Calculated properties

With PBEsol, we obtain for MgGaCH (P4/mmm) (on the lattice of MgAlCH) a lowest optical phonon at the zone centre (negative if imaginary) of 149.1 cm⁻¹. Calculations on titanium(IV) oxide-B (+2.4% biaxial strain in the (010) plane) with optB88-vdW yield an energy relative to the unstrained cell of 12.76 meV/atom and a mean in-plane stress, positive in tension of 6.636 GPa. With r2SCAN, we obtain for HfNi₄Sn (F4̄3m, No. 216) (+2% biaxial strain in the (001) plane) a volume of 13.6 Å³ per atom. With LDA, we obtain for SnSiPAs (R3m) a calculated band gap of 0.00 eV. Calculations on NbMoS₃Se (P3m1, No. 156) (at 3 GPa) with PBE+D3(BJ) yield a density of states within about 0.4 eV of the Fermi level of 0.361 states/eV per atom. With r2SCAN, we obtain for MnCuCd₂ (P4/mmm, No. 123) a magnetic moment of 1.00 μB per atom. Experimentally, PtAs2 (Pa-3) has a volume of 17.71 Å³/atom (diffraction). With PBE, we obtain for PtAs2 (Pa-3) a volume of 18.5 Å³ per atom. Calculations on HfGeSiN₄ (Cm, No. 8) with PBE yield a lattice constant a of 10.01 Å, a lattice constant b of 6.090 Å, a lattice constant c of 6.199 Å, a density of 6.982 g/cm³, a mean distance to the nearest neighbour of 1.849 Å and a β of the conventional cell of 122.5 °. Calculations on TiMoSe₂Te₂ (Pm, No. 6) with r2SCAN+rVV10 yield a density of states within about 0.4 eV of the Fermi level of 0.585 states/eV per atom. Calculations on Ga3P2Sb (I-4m2) (-1.5% biaxial strain in the (110) plane) with PBE yield an energy relative to the unstrained cell of 3.802 meV/atom and a mean in-plane stress, positive in tension of -1.738 GPa. With PET-OMat-S (machine-learned potential), we obtain for CoAg3 (Pmm2) a volume of 16.3 Å³ per atom. Calculations on CoPdNi₂Si₈ (Cm, No. 8) (at 3 GPa) with PBEsol yield a volume of 13.2 Å³ per atom. Calculations on Hf₄SnGeSi₂O₁₆ (P4̄m2, No. 115) (-0.75% biaxial strain in the (001) plane) with PBE yield a volume of 11.7 Å³ per atom. With SevenNet-l3i5 (machine-learned potential), we obtain for In₄GaP₄As (Cm, No. 8) (+2% biaxial strain in the (001) plane) a volume of 26.5 Å³ per atom. Calculations on barium iron tantalate (Ba₂FeTaO₆) (P4/mmm, No. 123) with PBE (remark: not the ground state) yield a volume of 13.8 Å³ per atom. Experiment gives TiN (Fm-3m) a = 4.23 Å and a density of 5.4 g/cm³ (face-centred cubic, 298 K). Calculations on rock-salt TiN (Fm-3m) with PBE yield a lattice constant a of 4.248 Å, a density of 5.363 g/cm³, a mean distance to the nearest neighbour of 2.124 Å, a shortest distance from N to its first shell of neighbours of 2.124 Å and a longest distance from N to its first shell of neighbours of 2.124 Å. With MACE-MPA-0 (machine-learned potential), we obtain for Hf₂NbN₃ (I4/mmm, No. 139) (-1.2% uniaxial strain along [001]) an energy relative to the unstrained cell of 2.382 meV/atom and a uniaxial stress, positive in tension of -5.640 GPa. Calculations on rubidium chloride (RbCl) (Fm3̄m, No. 225) (on the lattice of KCl) with PBEsol yield a mean distance to the nearest neighbour of 3.124 Å and a mean distance from the Rb site to its 6 nearest neighbours of 3.124 Å. With PET-OMAD-S (machine-learned potential), we obtain for Sn2Ge3Se5 (C2/m) (-2% biaxial strain in the (001) plane) an energy relative to the unstrained cell of 5.529 meV/atom and a mean in-plane stress, positive in tension of -1.861 GPa. Calculations on LaIr3 (R-3m) with SCAN yield a volume of 17.9 Å³ per atom. With PBE, we obtain for copper monoxide (CuO) (P4₂/mmc, No. 131) (+3% biaxial strain in the (001) plane, other dimensions held) a calculated band gap of 0.00 eV. Calculations on In5PS4Cl2 (Amm2) with PBE yield a lowest optical phonon at the zone centre (negative if imaginary) of -37.23 cm⁻¹. Calculations on Fe₂Co₂Au₃ (I4mm, No. 107) with EAM (force field) (remark: doubtful: it relaxed to a cell whose proportions differ from the given one's by over 8%) yield a volume of 13.6 Å³ per atom. With r2SCAN+rVV10, we obtain for AuGaSTe (R3m, No. 160) a density of states within about 0.2 eV of the Fermi level of 0.091 states/eV per atom. With rev-vdW-DF2, we obtain for W₃MoS₈ (Pmm2, No. 25) (+1.6% biaxial strain in the (010) plane) a hole mass (harmonic mean over directions) of 0.594 m_e. In the lab, unstrained BaTiO3 (Pm-3m) shows a band gap of 3.41 eV (thermal gap from high-temperature equilibrium conductivity (above 600 C), conductivity minimum vs PO2). Calculations on barium metatitanate (BaTiO₃) (Pm3̄m, No. 221) (on the lattice of SrTiO3) with GW (G0W0@PBE) (remark: doubtful: the step to a band edge, which was taken from another method's bands, may not hold here) yield a calculated band gap of 3.21 eV. In experiments on unstrained AlAs (F-43m), the volume is 22.67 Å³/atom (diffraction). With PBE, we obtain for zinc-blende AlAs (F-43m) (-1.6% biaxial strain in the (110) plane) a volume of 23.1 Å³ per atom. Calculations on Y₃InN₄ (I4/mmm, No. 139) with HSE03 yield a calculated smallest direct gap of 1.732 eV. With PBE, we obtain for cobaltous oxide (CoO) (R3̄m, No. 166) (on the lattice of MnO) a magnetic moment of 0.00 μB per atom. As measured, Ge (P43212) has a = 5.93, c = 6.98 Å (γ, tP12, metastable, decompressed from β-Ge) and a density of 5880 kg/m³ (γ, tP12, metastable, decompressed from high pressure). With PBE, we obtain for germanium-III a lattice constant a of 6.025 Å, a lattice constant c of 7.124 Å, a density of 5.596 g/cm³, a mean distance to the nearest neighbour of 2.521 Å and a shortest distance from Ge to another atom of 2.521 Å. Calculations on Bi₃SbSTe₅ (P1, No. 1) with PET-OMat-S+D3(BJ) (machine-learned potential) yield a lowest optical phonon at the zone centre (negative if imaginary) of 31.76 cm⁻¹. Calculations on AuNaTe₄ (P2/c, No. 13) with PET-MAD-S 1.6 (machine-learned potential) (remark: doubtful: it relaxed to a cell whose proportions differ from the given one's by over 8%) yield a volume of 33.7 Å³ per atom.